- Sc₃Ru₂PdIn₃ [No. 189]: PBEsol volume 18.4 Å³/atom
- Y₆AsPSb₄ [No. 65]: LDA volume 25.9 Å³/atom
- RbNa₂TaSe₄ [No. 121]: r2SCAN volume 31.9 Å³/atom
- TiNbPdZn [P4mm]: PBEsol volume 15.4 Å³/atom
- Ag3AsO3 [R3c]: PBEsol volume 13.8 Å³/atom
- ordered Hf₀.₅Ti₀.₅Ni [No. 11]: r2SCAN+rVV10 volume 14.6 Å³/atom
- ordered Zn₀.₇₅Cd₀.₂₅Se [No. 38]: PET-MAD-S 1.6 (machine-learned potential) volume 25.4 Å³/atom
- Sr4Au6AlGa [Fmm2]: r2SCAN volume 25.4 Å³/atom
- Hf₂Se₃ [No. 11]: r2SCAN+D3(BJ) volume 22.7 Å³/atom
- HfZrO4 [I41/a]: WC volume 11.0 Å³/atom
- TiTa₂Te₄ [No. 12]: PBEsol volume 23.1 Å³/atom
- TiRuRhZn [No. 99]: r2SCAN+SOC volume 13.9 Å³/atom
- CaAu₂GaGe [No. 129]: PET-OMAD-S (machine-learned potential) volume 19.9 Å³/atom
- CoSe2 [C2/m]: MACE-MPA-0 (machine-learned potential) volume 17.6 Å³/atom; vs experiment: CoSe2 (Pa-3): volume 16.76 Å³/atom (diffraction)
- Ta2MoCo9 [P-3m1]: r2SCAN volume 11.5 Å³/atom
- Cu₄CdHgSn₂Te₈ [No. 38]: SG4 volume 29.4 Å³/atom
- Ti3Ir2NiSi3 [P-62m]: r2SCAN volume 13.8 Å³/atom
- Nb₂N₃ [No. 62]: r2SCAN volume 10.0 Å³/atom
- Rb₂NaP [No. 194]: BLYP volume 37.3 Å³/atom
- BaCu2O2 [I41/amd]: PBEsol volume 16.1 Å³/atom; vs experiment: volume 16.48 Å³/atom (diffraction)
- AgGePS [R3m]: r2SCAN volume 21.4 Å³/atom
- Pb₃STeSe [No. 12]: r2SCAN volume 30.2 Å³/atom
- Sc₃HfC₂S₂ [No. 156]: PBEsol volume 14.8 Å³/atom
- CaSr₃Pd [No. 42]: MACE-MPA-0 (machine-learned potential) volume 44.3 Å³/atom